Simulation summary

PBEsol run on tetragonal CaLa2CSn (No. 123), V_Sn×, 30-site supercell finished: D(E) averaged from about 0.4 eV below to about 0.4 eV above E_F = 0.486 states/eV per atom
r2SCAN run on orthorhombic In3PAs2 (No. 44), (1 0 0) surface, 4.3 Å thick finished: specific surface energy = 0.50 J/m^2
r2SCAN run on tetragonal Ag5Ni4 (No. 139) finished: cell length a = 8.203 Å, c = 3.846 Å, density = 9.936 g/cm3, average nearest-neighbor distance ⟨d_NN⟩ = 2.521 Å, average bond length from Ni to its 12 closest atoms = 2.678 Å
HSE06 run on monoclinic In3Au2Mg3Ge (No. 8) finished: computed electronic band gap = 0.00 eV
r2SCAN run on Ta2W4Mo (Cm) finished: enthalpy of formation = -0.09 eV/atom
PBEsol run on rhombohedral Pt3MnSb8 (No. 148) (remark: not the ground state) finished: polycrystalline shear wave velocity = 2.214 km s⁻¹, elastic Debye temperature θ_D = 261.0 K
revPBE0 run on orthorhombic CdInBr3 (No. 62) finished: computed largest E_g near the Fermi energy = 3.769 eV, computed highest occupied to lowest unoccupied eigenvalue gap = 3.769 eV
r2SCAN run on hexagonal Sn3Pt2 (No. 194), Ni_Sn (10-fold site), 5.56% Ni doping finished: D(E) averaged from about 0.4 eV below to about 0.4 eV above E_F = 0.375 states/eV per atom
HSE06 run on tetragonal AuY2Si2 (No. 127), (1 0 0) surface, 10.2 Å thick finished: D(E) averaged from about 0.2 eV below to about 0.2 eV above E_F = 0.319 states/eV per atom
r2SCAN+SOC run on tetragonal Cu3CoTi4 (No. 99), Ag_Cu (next to 2 Co, 6 Cu and 6 Ti), site fraction 1/12 finished: D(E) averaged from about 0.4 eV below to about 0.4 eV above E_F = 0.848 states/eV per atom
r2SCAN run on orthorhombic TiCrAgS4 (No. 24), Ta_Ti, site fraction 1/4 (remark: doubtful: the moment doesn't fit the electron count, so bands are partly filled on this k-mesh) finished: computed highest occupied to lowest unoccupied eigenvalue gap = 0.000 eV
HSE06 run on monoclinic ReSrO3 (No. 12), (1 0 0) surface, 12.3 Å thick finished: computed lowest direct band-gap energy E_dir = 1.790 eV
PBEsol run on cubic strontium chromium rhenium oxide (Sr2CrReO6) (No. 225) (remark: doubtful) finished: net magnetization = 0.10 μB/atom; vs lab value: Sr2CrReO6 (Fm-3m): saturation moment per atom 0.129 μB (film, magnetometry)
HSE12s run on rhombohedral Ru4WTi3 (No. 166), (11-20) surface, 6.5 Å thick finished: computed electronic band gap = 0.00 eV
PET-OMat-S+D3(BJ) (machine-learned potential) run on monoclinic RuFe5Ti3SiGe2 (No. 8) finished: polycrystalline shear modulus in the Voigt-Reuss-Hill approximation = 140.8 GPa, E_Hill = 351.2 GPa, highest Γ-point phonon frequency of the simulation cell = 387.5 cm⁻¹, mixing energy relative to Ti3Fe5RuSi3 and Ti3Fe5RuGe3 in the Imm2 structure = 2.154 meV/atom, Voigt-Reuss-Hill Poisson ratio ν_VRH = 0.247, longitudinal sound velocity v_l (polycrystalline) = 7.176 km s⁻¹
r2SCAN run on trigonal Nb3Ta2C2N3 (No. 156), P_C (next to 6 Ta), site fraction 1/8 finished: ΔE_sub = 0.67 eV
PBEsol run on GaRuMg, (100)-oriented film, film thickness ~10 Å, plane indexed on the ordered lattice, Zn replacing the outermost Ga atoms finished: D(E) averaged from about 0.2 eV below to about 0.2 eV above E_F = 0.690 states/eV per atom
SevenNet-0+D3(BJ) (machine-learned potential) run on monoclinic Zn2CdMgSi2O8 (No. 6) finished: enthalpy of formation = -2.11 eV/atom
MS1 run on NbMoS2Se2 (C2/m), sheet, 2 layers finished: computed electronic band gap = 0.00 eV
GFN1-xTB (tight binding) run on orthorhombic PtCuNb16 (No. 65) finished: V/N = 18.5 A^3/atom
optPBE-vdW run on Ti2Hf3Se8Te2, Sb_Se (site 1 of 8) in a sheet, site fraction 1/16 finished: work function Φ = 5.43 eV
r2SCAN run on tetragonal Pd4TaMg3 (No. 123), Hf_Ta, site fraction 1/4 finished: ΔE_sub = -0.74 eV
GAM run on tetragonal TaNb2TiC4 (No. 123), Mo_Ta, site fraction 1/4 finished: D(E) averaged from about 0.4 eV below to about 0.4 eV above E_F = 0.351 states/eV per atom
vdW-DF2 run on ZrSn2TeSSe4 (Cm) finished: computed electronic band gap = 0.00 eV
SOGGA run on Cd2SnBr6 (C2/m), sheet, 1 layer finished: E_vac − E_CBM = 3.71 eV
rigid-ion Morse (force field) run on orthorhombic Co3Sr2O5 (No. 71) finished: V/N = 13.1 A^3/atom
r2SCAN run on triclinic Sn3PtSr3 (No. 2), Al_Sn (next to 1 Pt and 1 Sn), site fraction 1/12 finished: cell length a = 4.813 Å, unit-cell parameter b = 6.395 Å, c = 15.06 Å, ⟨d⟩ from the doped site to its 2 NNs = 2.659 Å, relative change in volume per atom = -0.304 %
HSE06 run on trigonal Pb2SrTe3 (No. 164), V_Te× (next to 6 Pb), 24-atom supercell, referenced to the pure elements finished: E_form = 2.52 eV
r2SCAN+rVV10+SOC run on tetragonal WHf2Si2 (No. 127), (1 0 1) surface, 13.0 Å thick finished: work function Φ = 3.89 eV
vdW-DF3-opt2 run on cubic Bi4Ni3CoZr4 (No. 215) finished: computed electronic band gap = 0.00 eV
PBEsol run on monoclinic Nb2TiSiGe5 (No. 5) finished: longitudinal sound velocity v_l (polycrystalline) = 6.489 km s⁻¹, polycrystalline shear wave velocity = 4.013 km s⁻¹, elastic Debye temperature θ_D = 528.9 K
r2SCAN run on monoclinic In2Sc3Y3N8 (No. 10) finished: bulk elastic modulus = 186 GPa